Simulation summary

crystal & symmetry & experiment & theory & incompressibility [GPa] \\
\hline
hexagonal EuAgSb & P6$_3$/mmc & bulk modulus 48.9 GPa (hexagonal, Ag site fully occupied, ceramic, ultrasonic sound velocities) & r2SCAN+rVV10 & 52 \\
hexagonal LaInO$_3$ (lanthanum indium oxide) & P6$_3$/mmc & - & r2SCAN meta-GGA & 141 \\
monoclinic C$_9$H$_{14}$O$_2$ & P2$_1$ & - & r2SCAN+rVV10 & 11 \\
monoclinic Ti$_4$CoNiAs$_2$ & Pm & - & r2SCAN meta-GGA & 153 \\